C49 titanium disilicide [Cmcm]; PET-MAD-S 1.6 (machine-learned potential); volume 14.1 Å³ per atom [measured: TiSi2 (Fddd): volume = 14.14 Å³/atom (diffraction)]
zinc-blende cadmium sulphide [F-43m]; DFT-PBE; volume 26.2 Å³ per atom [measured: volume = 24.81 Å³/atom (diffraction)]
Co4Ni3Cu [Pmmm], at 6 GPa; SevenNet-l3i5 (machine-learned potential); volume 10.7 Å³ per atom
TiCrC2 [R-3m]; DFT-PBEsol; volume 8.9 Å³ per atom
BiInSe2Te [R3m]; PET-OMAD-S+D3(BJ) (machine-learned potential); volume 26.4 Å³ per atom
boron phosphide [P6_3/mmc]; DFT (LDA); volume 15.4 Å³ per atom [measured: BP (F-43m): volume = 11.68 Å³/atom (diffraction)]
ordered GeS0.25Se0.75 [P4/mmm]; vdW-DF; volume 24.6 Å³ per atom
Si5C3Ge2 [I-4m2], under 1.5 GPa; DFT-PBE; volume 14.0 Å³ per atom
VW3 [Cmmm], +1.6% equibiaxial strain in (010); DFT-r2SCAN; volume 15.5 Å³ per atom
Y2Sc4AlN7 [Imm2], +2% uniaxial strain along [100]; PET-OMAD-S (machine-learned potential); volume 11.9 Å³ per atom
Co2Ni2Mn [R-3m]; DFT-PBEsol; volume 10.2 Å³ per atom
Ru7Rh3 [P3m1], +1% equibiaxial strain in (10-10); PET-MAD-S 1.6 (machine-learned potential); volume 13.8 Å³ per atom
In2NP [P3m1]; PET-OMat-S (machine-learned potential); volume 21.0 Å³ per atom
NaLiBi2O6 [R32]; SevenNet-0+D3(BJ) (machine-learned potential); volume 13.0 Å³ per atom
β-GaSe [P63/mmc]; PBE+D3(BJ); volume 24.5 Å³ per atom [measured: volume = 24.24 Å³/atom (diffraction)]
bismuth oxyselenide [I4/mmm]; PET-OMat-S (machine-learned potential); volume 19.1 Å³ per atom [measured: volume = 18.49 Å³/atom (diffraction)]
MnCrO3 [R3]; DFT-PBE; volume 9.8 Å³ per atom
zinc metasilicate [R32]; rigid-ion Morse (force field); volume 9.0 Å³ per atom [measured: ZnSiO3 (C2/c): volume = 11.05 Å³/atom (diffraction)]
Mo6AlPt [Pm-3]; revPBE; volume 15.7 Å³ per atom
ordered Ge0.25Si0.75 [R3m], -0.75% equibiaxial strain in (0001); SevenNet-l3i5 (machine-learned potential); volume 21.0 Å³ per atom
HfNbTe4 [P2/m]; rev-vdW-DF2; volume 27.8 Å³ per atom
CdHgSSe [R3m]; DFT-PBE; volume 28.7 Å³ per atom
LiCoF4 [P21/c], -3% uniaxial strain along [100]; DFT-PBE (remark: not the ground state); volume 11.1 Å³ per atom [measured: unstrained LiCoF4 (P21/c): volume = 10.65 Å³/atom (diffraction)]
W5GeSi9 [Fmm2], -1.6% uniaxial strain along [010]; PET-MAD-S 1.6 (machine-learned potential); volume 13.3 Å³ per atom
Pb3ZrPtS7 [I4mm]; DFT-PBE; volume 25.0 Å³ per atom
CrFePd2P2 [P-62m]; DFT-PBE; volume 13.8 Å³ per atom
TaGeSi [P3_212]; DFT-PBEsol; volume 15.1 Å³ per atom
ordered Si0.5Ge0.5 [P2_1/m], -1.2% equibiaxial strain in (001); CHGNet 0.3.0 (machine-learned potential); volume 21.8 Å³ per atom
PHF2 [P2_12_12_1], under 6 GPa; DFT (LDA); volume 9.1 Å³ per atom
gadolinium vanadate [I4_1/amd], -1% equibiaxial strain in (110); PET-OMat-S (machine-learned potential); volume 14.1 Å³ per atom [measured: unstrained GdVO4 (I41/amd): volume = 13.86 Å³/atom (293 K, diffraction)]
hafnia [Pa-3]; PET-MAD-S 1.6+D3(BJ) (machine-learned potential); volume 11.4 Å³ per atom [measured: HfO2 (P21/c): volume = 11.53 Å³/atom (diffraction)]
AgSe3 [P4/mmm]; DFT (LDA); volume 20.7 Å³ per atom